Computed values

[r2SCAN] rhombohedral NbBa3KO6 in R-3c, 300 K: phonon thermal conductivity along the a axis = 2.7 W/(m·K), κL along b = 2.7 W/(m·K), κph ∥ c = 2.9 W/(m·K)
[r2SCAN] LiAlSi4O10 in P2/c: largest ωLO among the polar modes = 1280 cm^-1
[r2SCAN] rhombohedral GdAl3B4O12 in R32, 300 K: phonon frequency below which 50% of the heat is carried for a grain size of 100 nm = 137 cm^-1, phonon frequency below which 90% of the heat is carried for a grain size of 100 nm = 316 cm^-1
[r2SCAN] half-Heusler PtLuSb in F-43m, 600 K: phonon frequency below which 50% of the heat is carried for a grain size of 100 nm = 65 cm^-1, phonon frequency below which 90% of the heat is carried for a grain size of 100 nm = 128 cm^-1
[r2SCAN] TbAsO4 in I41/amd: atomic volume = 13.2 A^3/atom [experiment: volume = 13.33 Å³/atom (diffraction)]
[r2SCAN] cubic In2ZnS4: temperature coefficient of the valence band edge at 300 K (fixed lattice) = 0.30 meV/K, VBM ZPR (fixed lattice) = 89 meV, electron–phonon renormalisation of the valence band maximum at 300 K with fixed lattice parameters = 148 meV
[r2SCAN] triclinic ordered Ge0.1875Si0.8125 in P1 (remark: signs depend on the cell's orientation): EO coefficient r53 = 0.00 pm/V, EO coefficient r21 = 0.00 pm/V, EO coefficient r31 = 0.00 pm/V, EO coefficient r13 = 0.00 pm/V, EO coefficient r62 = 0.00 pm/V, EO coefficient r11 = 0.00 pm/V
[r2SCAN] quartz-type GaAsO4: average on-site IFC (Ga) = 376 N/m, average on-site IFC (As) = 813 N/m, average on-site IFC (O) = 307 N/m
[r2SCAN] trigonal CsSbP2O8 in P-3, 600 K: a-axis lattice thermal conductivity of a single 100 nm grain = 1.5 W/(m·K), b-axis lattice thermal conductivity of a single 100 nm grain = 1.5 W/(m·K), intragranular κ_lat along the c axis (grain size 100 nm) = 0.55 W/(m·K)
[r2SCAN] orthorhombic ErAsSe in Pnma, 300 K (remark: metallic, and in good metals electrons carry most of the heat; the lattice part leaves out scattering by electrons, so may be too high): a-axis lattice thermal conductivity of a single 100 nm grain = 1.7 W/(m·K), b-axis lattice thermal conductivity of a single 100 nm grain = 6.2 W/(m·K), intragranular κ_lat along the c axis (grain size 100 nm) = 5.4 W/(m·K)
[r2SCAN] monoclinic CuMgS2O8 in P21/c: average vibrational frequency of the copper atoms = 194 cm^-1, average vibrational frequency of the magnesium atoms = 312 cm^-1, average vibrational frequency of the sulfur atoms = 693 cm^-1, average vibrational frequency of the oxygen atoms = 529 cm^-1
[r2SCAN] triclinic SrBa3Si8O8N8 in P1: Kurtz–Perry effective second-harmonic generation coefficient dKP = 0.75 pm/V, max. d_SHG (all polarizations parallel) = 0.88 pm/V, Miller coefficient = 0.052 pm/V
[HSE06 + SOC] hexagonal CuLi2As in P63/mmc: S_undoped(300 K) = 29 μV K⁻¹, S_undoped(600 K) = 42 μV K⁻¹, S_undoped(900 K) = 45 μV K⁻¹
[r2SCAN] monoclinic GaCdCuS3 in Cm, 300 K: 50% thermal conductivity accumulation frequency = 35 cm^-1, 90% thermal conductivity accumulation frequency = 67 cm^-1
[r2SCAN] orthorhombic V2SrO6 in Pnma, Sr 3d XPS peak, reference: strontium, in space group 225: BE relative to the VBM = 130.68 eV, core-level ΔEb = -3.52 eV, initial-state core-level shift = -5.29 eV, core-hole screening contribution to the binding energy shift = 1.77 eV
[r2SCAN+U and HSE06] monoclinic Ni2VO7P in Cm (remark: signs depend on the cell's orientation): piezoelectric strain coefficient d11 = 7.7 pC/N, piezoelectric strain coefficient d12 = -1.6 pC/N, piezoelectric strain coefficient d13 = -2.9 pC/N, piezoelectric strain coefficient d15 = -6.2 pC/N, piezoelectric strain coefficient d24 = -2.2 pC/N, piezoelectric strain coefficient d26 = -0.9 pC/N
[r2SCAN] orthorhombic TiBaOF4 in Pbcm: root-mean-square displacement of barium atoms along a at 298 K = 0.111 Å, root mean square displacement (RMSD) of Ba along the crystallographic b axis at 298 K = 0.095 Å, u_rms,∥c(Ba, 298 K) = 0.104 Å, root-mean-square displacement of titanium atoms along a at 298 K = 0.095 Å, root mean square displacement (RMSD) of Ti along the crystallographic b axis at 298 K = 0.077 Å, u_rms,∥c(Ti, 298 K) = 0.076 Å
[HSE06 + SOC] CuPt-ordered In0.5Ga0.5P in R3m, electrons as charge carriers: Seebeck coefficient at 900 K and a carrier concentration of 1e+18 cm⁻³ = -399 μV K⁻¹, Seebeck coefficient at 900 K and a carrier concentration of 1e+19 cm⁻³ = -219 μV K⁻¹, Seebeck coefficient at 900 K and a carrier concentration of 1e+20 cm⁻³ = -135 μV K⁻¹
[r2SCAN] Mo2FeB2 in P4/mbm: average on-site IFC (Mo) = 304 N/m, average on-site IFC (Fe) = 202 N/m, average on-site IFC (B) = 201 N/m
[r2SCAN] orthorhombic CoMo2B2 in Immm: electrical resistivity along the a axis at 300 K = 21 micro-ohm cm, electrical resistivity along the b axis at 300 K = 16 micro-ohm cm, electrical resistivity along the c axis at 300 K = 28 micro-ohm cm
[r2SCAN] triclinic WSrN3 in P1: energy above the ground-state hull = 51 meV atom⁻¹, cohesive energy (E_coh) = 5.65 eV per atom, mass density = 7.25 g/cm³, formation energy with SOC = -0.813 eV per atom
[r2SCAN+rVV10] monoclinic Mg(NO3)2·2H2O in P21/c: phonon cutoff frequency = 3693 cm^-1, highest longitudinal-optic mode frequency at the Brillouin zone centre = 3693 cm^-1, phonon band centre = 849 cm^-1, TD derived from the average phonon frequency = 1628 K, largest frequency gap in the phonon band structure = 1904 cm^-1, zero-point energy (ZPE) = 157.8 meV atom⁻¹
[r2SCAN + SOC] rhombohedral InSiTe in R-3m, electrons as charge carriers (remark: The undoped crystal's own electrons and holes change the coefficient by 10 μV/K or more up to 10¹⁸ per cm³ at 600 K and up to 10¹⁹ at 900 K, and the second set's often at heavier doping and lower temperature too. Those values hang on the gap, and on giving electrons and holes the same relaxation time. r2SCAN usually makes a gap too narrow. HSE06 gives these bands a gap of 0.78 eV): maximum S²σ/τ at 300 K = 18 ×10¹⁰ W/(m K² s), maximum S²σ/τ at 600 K = 46 ×10¹⁰ W/(m K² s), maximum S²σ/τ at 900 K = 76 ×10¹⁰ W/(m K² s)
[r2SCAN] tetragonal Pt2YCa in P4/mmm: a-axis plasma energy = 6.1 eV, c-axis plasma frequency = 6.2 eV
[r2SCAN+rVV10] orthorhombic MnRb2Se2 in Ibam: energy above the ground-state hull = 0.0 meV atom⁻¹, cohesive energy (E_coh) = 3.39 eV per atom, mass density = 3.96 g/cm³
[r2SCAN+rVV10 and r2SCAN] CdAlAsSe in R3m: frequency of the strongest IR mode = 345 cm^-1, integrated IR intensity (strongest peak) = 542 km/mol, total infrared absorption intensity = 1097 km/mol, largest ωLO among the polar modes = 377 cm^-1
[r2SCAN+rVV10] tetragonal ordered Hg0.5Zn0.5Te in P-4m2, 300 K: a-axis lattice thermal conductivity of a single 100 nm grain = 1.3 W/(m·K), b-axis lattice thermal conductivity of a single 100 nm grain = 1.3 W/(m·K), intragranular κ_lat along the c axis (grain size 100 nm) = 0.75 W/(m·K)
[HSE06 + SOC] cubic RuCa2H6 in Fm-3m, electrons as charge carriers: Seebeck coefficient at 300 K and a carrier concentration of 1e+18 cm⁻³ = -542 μV K⁻¹, Seebeck coefficient at 300 K and a carrier concentration of 1e+19 cm⁻³ = -345 μV K⁻¹, Seebeck coefficient at 300 K and a carrier concentration of 1e+20 cm⁻³ = -161 μV K⁻¹, Seebeck coefficient at 300 K and a carrier concentration of 1e+21 cm⁻³ = -45 μV K⁻¹
[r2SCAN] Ba2HoTaO6 in I4/m: percent change in lattice parameter a per 1% change in volume = 0.36, percentage change in lattice constant c for a volume change of 1% = 0.29
[r2SCAN] cubic RuTaAs in F-43m: average vibrational frequency of the tantalum atoms = 149 cm^-1, average vibrational frequency of the ruthenium atoms = 210 cm^-1, average vibrational frequency of the arsenic atoms = 193 cm^-1
[r2SCAN] rhombohedral GdLiSe2 in R-3m: energy above the ground-state hull = 0.0 meV atom⁻¹, cohesive energy (E_coh) = 4.58 eV per atom, mass density = 5.64 g/cm³
[r2SCAN+rVV10] ilmenite-type TlSbO3 in R-3, at 300 K: median mean free path Λ of thermal energy carriers = 9.0 nm, thermal-conductivity-weighted median phonon group velocity = 2.2 km s⁻¹, median lifetime of heat-carrying phonons = 4.3 ps